First-principles data

GGA-PBE run on wurtzite indium arsenide (P63mc) finished: single-crystal elastic constant C44 = 20.15 GPa
RPBE run on Sb (Pm-3m), at 0.5 GPa finished: single-crystal elastic constant C44 = 11.72 GPa
PET-OMat-S (machine-learned potential) run on hexagonal Li2 O4 Ti1 Zn1 (P-6m2) finished: single-crystal elastic constant C44 = 66.20 GPa
r2SCAN+D3(BJ) run on trigonal Hg2 Mg4 Se3 Te3 (P3m1) finished: single-crystal elastic constant C44 = 11.58 GPa, Poisson's ratio (Voigt–Reuss–Hill average) = 0.366, isotropic aggregate VP = 3.475 km s⁻¹, transverse sound velocity vt of the polycrystalline aggregate = 1.596 km s⁻¹, Debye temperature derived from elastic moduli = 172.0 K
r²SCAN run on CuPt-ordered In0.5Ga0.5Sb finished: single-crystal elastic constant C44 = 23.88 GPa, Poisson's ratio (Voigt–Reuss–Hill average) = 0.264, Vickers hardness (empirical model) = 3.991 GPa, isotropic aggregate VP = 3.856 km s⁻¹, transverse sound velocity vt of the polycrystalline aggregate = 2.184 km s⁻¹, Debye temperature derived from elastic moduli = 227.6 K
PET-OMAD-S (machine-learned potential) run on rhombohedral Pt1 S8 Sn3 (R-3m) finished: single-crystal elastic constant C44 = 22.52 GPa
PET-OMat-S (machine-learned potential) run on tetragonal As1 Bi1 Ga2 (P-4m2), constrained to the Ga2AsSb lattice finished: single-crystal elastic constant C44 = 36.34 GPa, Poisson's ratio (Voigt–Reuss–Hill average) = 0.292, isotropic aggregate VP = 3.845 km s⁻¹, transverse sound velocity vt of the polycrystalline aggregate = 2.085 km s⁻¹, Debye temperature derived from elastic moduli = 231.2 K
PET-OMat-S (machine-learned potential) run on trigonal C1 W1 Zr1 (P3m1), constrained to the TiWC lattice finished: single-crystal elastic constant C44 = 106.0 GPa, Poisson's ratio (Voigt–Reuss–Hill average) = 0.362, isotropic aggregate VP = 6.398 km s⁻¹, transverse sound velocity vt of the polycrystalline aggregate = 2.972 km s⁻¹, Debye temperature derived from elastic moduli = 427.4 K
PET-OMat-S (machine-learned potential) run on tetragonal Cr1 Cu1 Te2 (P4/mmm) finished: single-crystal elastic constant C44 = 12.02 GPa, Poisson's ratio (Voigt–Reuss–Hill average) = 0.335, isotropic aggregate VP = 3.683 km s⁻¹, transverse sound velocity vt of the polycrystalline aggregate = 1.834 km s⁻¹, Debye temperature derived from elastic moduli = 218.4 K
MACE-MPA-0 (machine-learned potential) run on tetragonal Gd1 Li1 O1 S1 (P4/nmm) finished: single-crystal elastic constant C44 = 12.49 GPa
MACE-MPA-0 (machine-learned potential) run on tetragonal Ba1 O6 Ru2 Sr1 (P4/mmm) finished: single-crystal elastic constant C44 = 67.39 GPa, Poisson's ratio (Voigt–Reuss–Hill average) = 0.340, isotropic aggregate VP = 6.034 km s⁻¹, transverse sound velocity vt of the polycrystalline aggregate = 2.970 km s⁻¹, Debye temperature derived from elastic moduli = 422.2 K
SevenNet-l3i5 (machine-learned potential) run on tetragonal lithium indium diselenide (LiInSe2) (P-4m2) finished: single-crystal elastic constant C44 = 16.81 GPa, Poisson's ratio (Voigt–Reuss–Hill average) = 0.301, isotropic aggregate VP = 3.411 km s⁻¹, transverse sound velocity vt of the polycrystalline aggregate = 1.819 km s⁻¹, Debye temperature derived from elastic moduli = 201.5 K; vs measured: LiInSe2 (Pna21): Debye temperature 265 K (calorimetric, adiabatic microcalorimetry from 2 K)
SevenNet-l3i5 (machine-learned potential) run on hexagonal Cl1 P1 Zn2 (P-6m2) finished: single-crystal elastic constant C44 = 22.56 GPa, Poisson's ratio (Voigt–Reuss–Hill average) = 0.384, isotropic aggregate VP = 4.289 km s⁻¹, transverse sound velocity vt of the polycrystalline aggregate = 1.859 km s⁻¹, Debye temperature derived from elastic moduli = 225.3 K
GFN1-xTB (tight binding) run on HfSi5N8 (I-4) (remark: doubtful: the cell is unstable against strain in DFT) finished: single-crystal elastic constant C44 = 80.96 GPa, Poisson's ratio (Voigt–Reuss–Hill average) = 0.343, isotropic aggregate VP = 7.739 km s⁻¹, transverse sound velocity vt of the polycrystalline aggregate = 3.782 km s⁻¹, Debye temperature derived from elastic moduli = 568.1 K
MACE-MPA-0+D3(BJ) (machine-learned potential) run on trigonal Al5 In1 P6 (P31m) finished: single-crystal elastic constant C44 = 34.20 GPa, Poisson's ratio (Voigt–Reuss–Hill average) = 0.312, Vickers hardness (empirical model) = 6.030 GPa, isotropic aggregate VP = 7.149 km s⁻¹, transverse sound velocity vt of the polycrystalline aggregate = 3.739 km s⁻¹, Debye temperature derived from elastic moduli = 450.6 K
SevenNet-0 (machine-learned potential) run on tetragonal calcium metatantalate (CaTa2O6) (P42/mnm) finished: single-crystal elastic constant C44 = 47.23 GPa, Poisson's ratio (Voigt–Reuss–Hill average) = 0.320, isotropic aggregate VP = 6.117 km s⁻¹, transverse sound velocity vt of the polycrystalline aggregate = 3.149 km s⁻¹, Debye temperature derived from elastic moduli = 447.0 K
MACE-MPA-0 (machine-learned potential) run on Mn2Ni4TlGa (R-3m) finished: single-crystal elastic constant C44 = 43.71 GPa, Poisson's ratio (Voigt–Reuss–Hill average) = 0.362, isotropic aggregate VP = 4.318 km s⁻¹, transverse sound velocity vt of the polycrystalline aggregate = 2.005 km s⁻¹, Debye temperature derived from elastic moduli = 282.6 K
PET-OMat-S (machine-learned potential) run on rhombohedral B4 Ga1 N4 P1 (R3m) finished: single-crystal elastic constant C44 = 184.5 GPa
LDA run on Bi2SbSe3 (P3m1) finished: single-crystal elastic constant C44 = 35.63 GPa
SevenNet-0+D3(BJ) (machine-learned potential) run on rhombohedral Ge1 Li8 O6 (R-3) finished: single-crystal elastic constant C44 = 79.94 GPa, Poisson's ratio (Voigt–Reuss–Hill average) = 0.264, isotropic aggregate VP = 7.895 km s⁻¹, transverse sound velocity vt of the polycrystalline aggregate = 4.474 km s⁻¹, Debye temperature derived from elastic moduli = 742.5 K
PET-OMAD-S (machine-learned potential) run on tetragonal Al1 As2 Ga2 Sb1 (I-4m2) finished: single-crystal elastic constant C44 = 43.73 GPa, Poisson's ratio (Voigt–Reuss–Hill average) = 0.260, Vickers hardness (empirical model) = 5.013 GPa, isotropic aggregate VP = 4.559 km s⁻¹, transverse sound velocity vt of the polycrystalline aggregate = 2.597 km s⁻¹, Debye temperature derived from elastic moduli = 295.4 K
PET-MAD-S 1.6 (machine-learned potential) run on tetragonal Ge1 Mo2 Nb2 Si7 (P4mm) finished: single-crystal elastic constant C44 = 189.7 GPa, Poisson's ratio (Voigt–Reuss–Hill average) = 0.140, isotropic aggregate VP = 7.761 km s⁻¹, transverse sound velocity vt of the polycrystalline aggregate = 5.022 km s⁻¹, Debye temperature derived from elastic moduli = 679.6 K
rigid-ion Morse (force field) run on trigonal Co1 Mg1 O2 (P3m1) finished: single-crystal elastic constant C44 = 39.94 GPa, Poisson's ratio (Voigt–Reuss–Hill average) = 0.377, isotropic aggregate VP = 6.329 km s⁻¹, transverse sound velocity vt of the polycrystalline aggregate = 2.811 km s⁻¹, Debye temperature derived from elastic moduli = 412.3 K
PET-OMat-S (machine-learned potential) run on Sr2MnFeO6 (P4/mmm) finished: single-crystal elastic constant C44 = 87.75 GPa